Simulation summary

formula & space group & system & functional & remark & result & experiment \\
\hline
TiZrBi & I4/mmm, no. 139 & - & r2SCAN & - & E_form -0.23 eV per atom & - \\
YAgS2 & P-3m1, no. 164 & - & LDA & - & conduction-band effective mass 0.34 m_0 & - \\
chalcopyrite beryllium silicon nitride & I-42d, no. 122 & +0.75% equibiaxial strain in (100) & optB86b-vdW & - & computed minimum direct band gap 3.657 eV & - \\
HgZn4SSe4 & R3m & -1% biaxial strain in the (10-10) plane & Stillinger-Weber (force field) & without LO-TO splitting & highest phonon wavenumber at q = 0 (without LO–TO splitting) 435 cm-1 & - \\
Ti2NbB2 & P4/mbm, no. 127 & - & rev-vdW-DF2 & - & mean density of states in a window of roughly ±0.2 eV centred on EF 0.819 states/eV per atom & - \\
KRb3Sr4Bi4 & I4mm, no. 107 & - & PBEsol & - & bulk modulus B 15 GPa & - \\
BaO3 & Aea2, no. 41 & at 10 GPa & PBE0+SOC & - & lowest optical phonon frequency at Γ (imaginary shown as negative) -52.52 cm-1 & - \\
D022 tantalum trialuminide & - & -1% equibiaxial strain in (100) & PBEsol & - & lowest optical phonon frequency at Γ (imaginary shown as negative) 167.6 cm-1 & - \\
cobalt monoboride (CoB) & P63/mmc, no. 194 & lattice fixed to that of IrB & MS2 & doubtful & net magnetic moment μ 0.04 μ_B/atom & - \\
Ti2PdNi3Al2 & P-4m2, no. 115 & [001]–[100] shear strain: +1.5% & r2SCAN & without LO-TO splitting & highest phonon wavenumber at q = 0 (without LO–TO splitting) 351 cm-1 & - \\
Y3PdCu2 & P4/mmm & - & HSE06 & - & E_form -0.51 eV per atom & - \\
KAlSiO4 & I-4, no. 82 & +1.2% equibiaxial strain in (110) & r2SCAN & - & length of lattice vector c 7.685 Å; mass per unit volume 2.405 g/cm3; average nearest-neighbour interatomic distance 1.806 Å; minimum first-shell distance around O 1.620 Å; maximum first-shell O–neighbour separation r_max 1.747 Å; relative change in the (110) interplanar spacing -0.887 % & unstrained KAlSiO4 (kalsilite, P63): density 2.618 g/cm³ (298 K, X-ray diffraction) \\
Sr2LuPO6 & Fm-3m, no. 225 & initial space group C2/m & HSE06 & - & computed band gap 6.67 eV & - \\
InGa2AsSb2 & P3m1 & -3.6% biaxial strain in the (0001) plane & v2-sregTM & - & computed band gap 0.00 eV & - \\
cubic SrRuO3 & Pm-3m & - & HSE06 & - & max. atomic spin moment ms 1.244 Bohr magnetons & SrRuO3 (perovskite, Pnma): ordered moment 1.4 μB (for Ru, neutron diffraction) \\
CsSiTe3 & P-1 & - & r2SCAN & - & computed band gap 1.40 eV & - \\
Y3Ni2Au & P4/mmm, no. 123 & - & r2SCAN & - & lowest optical phonon frequency at Γ (imaginary shown as negative) 49.65 cm-1 & - \\
WReS3Te & P3m1, no. 156 & [0001]–[1-100] shear strain: +2.25% & rVV10 & without LO-TO splitting & highest phonon wavenumber at q = 0 (without LO–TO splitting) 405 cm-1 & - \\
CuNiSn & P4/nmm, no. 129 & - & WC & - & computed band gap 0.00 eV & - \\
InGa2As3 & Cmc21, no. 36 & - & r2SCAN & - & cell volume per atom 24.6 Å3/atom & - \\
B1 yttrium mononitride & - & +1% equibiaxial strain in (001) & PET-OMAD-S (machine-learned potential) & - & lowest optical phonon frequency at Γ (imaginary shown as negative) 200.1 cm-1 & - \\
SiSn & P-4m2, no. 115 & - & SCAN & - & mean density of states in a window of roughly ±0.2 eV centred on EF 0.033 states/eV per atom & - \\
LaNi4Al & Cmmm, no. 65 & - & LDA & - & cell volume per atom 13.9 Å3/atom & - \\
chromium disilicide (CrSi2) & I4/mmm, no. 139 & - & LDA & - & cell volume per atom 11.3 Å3/atom & CrSi2 (P6422): volume 12.02 Å³/atom (diffraction) \\